Computed values

- Ta6NbPt (space group Amm2): r²SCAN 5d-projected electron count per Ta site in the occupied bands 4.0, occupied Ta 5d band center relative to the Fermi level -1.96 eV, 4d-projected electron count per Nb site in the occupied bands 4.3, occupied Nb 4d band center relative to the Fermi level -2.05 eV, 5d-projected electron count per Pt site in the occupied bands 8.7, occupied Pt 5d band center relative to the Fermi level -4.48 eV
- SrMgPH (space group R$\bar{3}$m, No. 166): r²SCAN E(VB) − E(VB−1) 0.02 eV
- Ca$_{3}$Ag$_{3}$Zn$_{8}$ intermetallic (space group Immm, No. 71): r²SCAN mean net atomic charge of Ca from Bader analysis 1.38 e, mean net atomic charge of Ag from Bader analysis -0.51 e, mean net atomic charge of Zn from Bader analysis -0.33 e
- yttrium cobalt germanide YCoGe$_{3}$ (space group Cmmm, No. 65): r²SCAN enthalpy of formation -0.50 eV per atom
- AuScTe2 (space group P21/c): HSE calculated lowest direct bandgap 1.13 eV, bandgap calculated with spin–orbit coupling (SOC) 0.97 eV, calculated minimum direct band gap with spin-orbit coupling 0.97 eV
- YScMgGa intermetallic (space group F$\bar{4}$3m, No. 216): r²SCAN Im ε$_{inter}$ at ħω = 0.5 eV 0.22, Im ε$_{inter}$ at ħω = 0.75 eV 19, Im ε$_{inter}$ at ħω = 1 eV 25, Im ε$_{inter}$ at ħω = 1.25 eV 33, Im ε$_{inter}$ at ħω = 1.5 eV 30, Im ε$_{inter}$ at ħω = 2 eV 24
- ScCo2RhC (space group P4/mmm): r²SCAN ρλ product along the least favorable axis 81.4 ×10⁻¹⁶ Ω m²
- C$_{9}$H$_{4}$I$_{2}$OS$_{2}$ (space group P2$_{1}$/c, No. 14): r2SCAN+rVV10 average atomic basin volume of carbon from Bader analysis 10.8 Å³, average atomic basin volume of hydrogen from Bader analysis 6.0 Å³, average atomic basin volume of oxygen from Bader analysis 17.4 Å³, average atomic basin volume of sulfur from Bader analysis 25.3 Å³, average atomic basin volume of iodine from Bader analysis 45.1 Å³
- niobium copper silicide NbCuSi (space group Pnma, No. 62): r²SCAN intraband plasma frequency 2.02 eV, rms Fermi velocity ⟨v_F²⟩^(1/2) 4.58 ×10⁵ m/s, bulk resistivity × electron mean free path 57.5 ×10⁻¹⁶ Ω m², ω$_{p}$,min 1.84 eV, largest principal plasma frequency 2.19 eV, ρ$_{0λ}$ along the best axis 50.8 ×10⁻¹⁶ Ω m²
- C$_{8}$H$_{11}$N$_{3}$O$_{4}$ (space group P2$_{1}$, No. 4): r2SCAN+rVV10 shifted to the HSE06 gap principal refractive index at 589 nm (25° from a) 1.72, refractive index along the b axis at 589 nm 1.81, refractive index (589 nm, 12° from c) 1.89
- PrZn11 (space group I41/amd): r²SCAN (remark: 4f levels left out) calculated band gap E$_{g}$ 0.00 eV
- KAg5F6 (space group C2/m): r2SCAN shifted to the HSE06 gap refractive index at 589 nm nearly normal to the ab plane 1.87, principal refractive index at 589 nm (4° from a) 1.88, refractive index along the b axis at 589 nm 1.90
- GaTiSnCl6 (space group C2): r2SCAN+U+rVV10 electron effective mass m$_{e}$* at 18° from a 6.7 m_0, m$_{e}$* (18° from c*) 15 m_0, m$_{e}$* along b 23 m_0
- TiVWCo$_{9}$ intermetallic (space group R3m, No. 160): r²SCAN volume per atom 11.2 Å³ per atom
- yttrium palladium copper germanide Y$_{2}$Pd$_{3}$CuGe$_{4}$ (space group P$\bar{4}$m2, No. 115): r²SCAN spectral reflectance R(λ) at 450 nm 42 %, spectral reflectance R(λ) at 550 nm 44 %, spectral reflectance R(λ) at 633 nm 60 %, spectral reflectance R(λ) at 650 nm 62 %
- GdRh$_{2}$ intermetallic (space group Fd$\bar{3}$m, No. 227): r²SCAN enthalpy of formation -0.74 eV per atom [experimental value: formation enthalpy -196 kJ/mol (give or take 0.017, by direct synthesis calorimetry)]